germania in P21/c was studied in r²SCAN (remark: without LO-TO splitting), where its highest optical phonon frequency at Γ equals 958 cm^-1. Experimentally, GeO2 (rutile, P42/mnm) has a highest zone-centre phonon of 870 cm⁻¹ (single crystal, B2g, Raman).
Within PET-OMAD-S (machine-learned potential), hexagonal diamond silicon in P63/mmc (remark: without LO-TO splitting) is found to have a highest optical phonon frequency at Γ of 500 cm^-1. When it is measured, the highest zone-centre phonon is 516 cm⁻¹ (4-layer polytype, powder, Raman at room temperature).
Mg2Cd3SeTe4 in R3m (+0.8% biaxial strain in the (10-10) plane) was studied in PET-MAD-S 1.6 (machine-learned potential) (remark: without LO-TO splitting), where its highest optical phonon frequency at Γ equals 302 cm^-1.
SnInCu2Ag2 in I4mm was studied in PBEsol (remark: without LO-TO splitting), where its highest optical phonon frequency at Γ equals 182 cm^-1.